With r²SCAN+D4, we obtain for RhTeCl [C2/m, No. 12] (remark: without LO-TO splitting) a maximum zone-center phonon frequency (no LO-TO splitting) of 249 cm⁻¹. In experiments on RhTeCl (C2/m), the highest zone-centre phonon is 252 cm⁻¹ (powder, film, 295 K, far-infrared transmission).
Calculations on ZrNi4P2 [P4_2/mnm, No. 136] with r2SCAN yield a magnetic moment per atom of 0.00 μB/atom.